Calculated properties

r2SCAN gives MgTe [F-43m] a magnetization M of 0.00 μ_B/atom.
r2SCAN+rVV10 gives InAlNbTe5 [#160] a ΔE_f of -0.39 eV/atom.
r2SCAN gives NbMo4N3 [#12] a D_calc of 9.15 g/cc, an energy above the convex hull of competing phases of 98 meV per atom, a cohesive energy of 5.93 eV/atom and a density of states at the Fermi level of 0.52 per eV per atom.
r2SCAN+rVV10 gives HgReO3 [#2] a theoretical energy band gap of 0.00 eV.
r2SCAN+D4 predicts that Ag2Bi4Se7 [P-3m1] has a ΔE_f of -0.33 eV/atom.
HSE06 predicts that Ba2GaSi2O7Cl [#100] has a magnetization M of 0.00 μ_B/atom.
r2SCAN predicts that Mn3Zn2Ga(11-20) [#164] has an E_surf of 1.37 J/m^2.
r2SCAN gives Ce2CoSe4 [#4] a largest site-resolved magnetic moment of 2.11 μB and a J_s of 0.00 T.
r2SCAN predicts that Co3Ga4(201) [#123] has an electron work function of 4.75 eV.
r2SCAN+U gives Au2RuMoO6 [#2] a D_calc of 8.85 g/cc, an energy above the convex hull of competing phases of 112 meV per atom and a density of states at the Fermi level of 0.18 per eV per atom.
Experiment gives BaO2 (I4/mmm) a volume of 16.52 Å³/atom (diffraction). r2SCAN gives tetragonal barium peroxide a volume of 16.6 Å³ per atom.
PBEsol predicts that Ti3Mn4AlH [#47] has a largest site-resolved magnetic moment of 1.34 μB, a J_s of 0.38 T, a Fermi-level spin polarization magnitude of 70 % and an energy of the lowest non-ferromagnetic order relative to the ferromagnetic state of 31 meV per magnetic atom.